Calculated properties

formula & symmetry & system & theory & remark & result & experiment \\
\hline
OsRuSb$_4$ (osmium ruthenium antimonide) & P2/m & - & OFR2 & - & volume 21.3 Å³ per atom & - \\
BaPd$_2$P$_4$ (barium palladium phosphide) & I4/mmm & - & PET-OMat-S (machine-learned potential) & - & volume 20.2 Å³ per atom & - \\
TiW3 & Immm & - & EAM (force field) & without LO-TO splitting & highest zone-center phonon 300 cm⁻¹ & - \\
SrIrSi (strontium iridium silicide) & P4/nmm & - & LDA & doubtful: it relaxed to a cell whose proportions differ from the given one's by over 8% & density of states within about 0.2 eV of the Fermi level 0.554 states/eV per atom & - \\
MgRhZn intermetallic & Imma & - & MACE-MPA-0 (machine-learned potential) & - & volume 16.2 Å³ per atom & - \\
Na$_2$ZnSiS$_2$Se$_2$ & Fmm2 & (010) biaxial strain, ε = +2.4% & r2SCAN & - & lowest optical phonon at the zone centre (negative if imaginary) 67.22 cm⁻¹; mean electronic relative permittivity 4.275; long-wavelength refractive index (mean over directions) 2.068 & - \\
chalcopyrite CuBSe$_2$ & - & biaxially strained by +1.5% in the (001) plane, cell otherwise fixed & r2SCAN+D3(BJ) & - & static dielectric constant 10.0 & - \\
Ag$_2$InGaSeTe$_3$ & P1 & - & HSE06 & - & highest zone-centre vibration of the computed cell 222.0 cm⁻¹; energy of mixing from Ag2In2SeTe3 and Ag2Ga2SeTe3 in the C2 structure 1.109 meV/atom & - \\
wurtzite cadmium selenide & P6$_3$mc & under 6 GPa & r2SCAN+D4 & - & volume 26.2 Å³ per atom & CdSe (P63mc) at ambient pressure: volume = 28.05 Å³/atom (diffraction) \\
CsGeO$_6$I & P312 & at the lattice parameters of RbGeO$_6$I & LAK & - & theoretical band gap 3.45 eV & - \\
Ta$_2$Co intermetallic & I4/mcm & (110) biaxial strain, ε = -1% & PBEsol & without LO-TO splitting & highest zone-center phonon 344 cm⁻¹ & - \\
CaLuNO & Pmma & - & SevenNet-l3i5 (machine-learned potential) & - & formation energy -2.27 eV per atom & - \\
BeCdPb$_2$Bi$_4$ intermetallic & I$\bar{4}$ & - & r2SCAN & - & formation energy 0.16 eV per atom & - \\
Hg$_2$SbI$_2$ & P$\bar{1}$ & - & r2SCAN+D3(BJ) & - & theoretical smallest direct gap 1.886 eV & - \\
ordered Hg$_{0.75}$Zn$_{0.25}$Te & Amm2 & under 4 GPa & Stillinger-Weber (force field) & without LO-TO splitting & highest zone-center phonon 274 cm⁻¹ & - \\
Ru$_2$CoAl$_3$ intermetallic & P$\bar{3}$m1 & - & LDA & - & volume 12.3 Å³ per atom & - \\